Calculated properties

When CaF2 (Fm-3m) is measured, the smallest direct gap is 11.7 eV (fluorite, single crystal, Γ15-Γ1 interband transition, above exciton peak, reflection spectra). fluorite CaF2 was studied in r2SCAN+rVV10, where its calculated smallest direct gap equals 8.142 eV.

Within optB88-vdW, CaAl2Si2-type BaMg2As2 (space group P-3m1) is found to have a calculated smallest direct gap of 1.496 eV.

Experimentally, unstrained NaBr (NaCl structure, Fm-3m) has a band gap of 7.5 eV (approximate value). rock-salt NaBr ((110)-plane biaxial strain: -1.5%) was studied in PBEsol, where its calculated smallest direct gap equals 4.043 eV.

Within B3PW91, Si2GeSn (space group P-4m2) ((001)-plane biaxial strain: -1%) is found to have a calculated smallest direct gap of 1.412 eV.

Within HSEsol, GaAlN2 (space group P3m1) is found to have a calculated smallest direct gap of 4.163 eV.

In the lab, CdSe (sphalerite, F-43m) at ambient pressure shows a band gap of 1.7 eV (300 K, direct). Within HSE06, zinc-blende CdSe (space group F-43m) (at 4.5 GPa) is found to have a calculated smallest direct gap of 1.412 eV.

Experiment gives unstrained PbS (rocksalt, Fm-3m) a smallest direct gap of 0.41 eV (300 K). B1 PbS (+3% (001) biaxial strain, out-of-plane dimension fixed) was studied in LAK, where its calculated smallest direct gap equals 1.347 eV.

In experiments on unstrained KO3Cl (P21/m), the band gap is 8.0 eV (reflection and photoemission yield spectra). Within revPBE, KO3Cl phase II (space group R3m) (on the lattice of KO3Br) (remark: doubtful: it relaxed to a cell whose proportions differ from the given one's by over 8%) is found to have a calculated smallest direct gap of 5.088 eV.

Within PBEsol, antifluorite Na2Se (space group Fm-3m) ((110)-plane biaxial strain: -2%) is found to have a calculated smallest direct gap of 2.011 eV.

InB2N3 (space group P3m1) was studied in GW (G₀W₀@PBE), where its calculated smallest direct gap equals 1.275 eV.

CdMg2N2 (space group P-3m1) was studied in MS2, where its calculated smallest direct gap equals 0.978 eV.

When BP (F-43m) is measured, the smallest direct gap is 4.25 eV (film, photo- and electroreflectance). Within GW (G₀W₀@PBE), cubic BP is found to have a calculated smallest direct gap of 4.312 eV.

Within HSE06@PBE, NaPF6 (space group Fm-3m) is found to have a calculated smallest direct gap of 9.814 eV.

In experiments on GaP (zincblende, F-43m) at ambient pressure, the smallest direct gap is 2.78 eV (300 K). Within GW (G₀W₀@PBEsol), zinc-blende GaP (1 GPa) is found to have a calculated smallest direct gap of 2.839 eV.

In the lab, CdS (F-43m) shows a band gap of 2.42 eV (sphalerite, 298 K). Within GW (G₀W₀@PBE), zinc-blende CdS (space group F-43m) is found to have a calculated smallest direct gap of 1.985 eV.

Within GW (G₀W₀@PBE), antifluorite Li2Se ([111] axis strained by +2%, remaining dimensions unchanged) is found to have a calculated smallest direct gap of 4.964 eV.

Experimentally, AlF3 (R-3c) at ambient pressure has a band gap of 11.0 eV (approximate value). Within HSE06, alpha-AlF3 (5 GPa) is found to have a calculated smallest direct gap of 10.83 eV.

Rb2Te (space group Fm-3m) (constrained to the Rb2Se lattice) was studied in r2SCAN, where its calculated smallest direct gap equals 3.001 eV.

Experimentally, unstrained BaSe (NaCl type, Fm-3m) has a smallest direct gap of 3.66 eV (single crystal, 2 K, direct gap at X point). BaSe (space group Fm-3m) (constrained to the BaS lattice) was studied in PBE0@PBE, where its calculated smallest direct gap equals 3.366 eV.

In the lab, Al0.75Ga0.25N (alloy, wurtzite, P63mc) shows a band gap of 5.25 eV (film, 300 K, deep-UV photoluminescence). Al3GaN4 (space group P-4m2) was studied in B3LYP, where its calculated smallest direct gap equals 5.243 eV.

Measurements on KF (Fm-3m) find a band gap of 10.8 eV. B1 KF was studied in PBE, where its calculated smallest direct gap equals 5.944 eV.

cubic K3Bi was studied in HSE06@PBE, where its calculated smallest direct gap equals 0.791 eV.

antifluorite Na2S (3 GPa) was studied in GW (G₀W₀@PBE), where its calculated smallest direct gap equals 4.597 eV.

K4BeSb2 (space group R-3m) was studied in HSE06@PBE, where its calculated smallest direct gap equals 1.683 eV.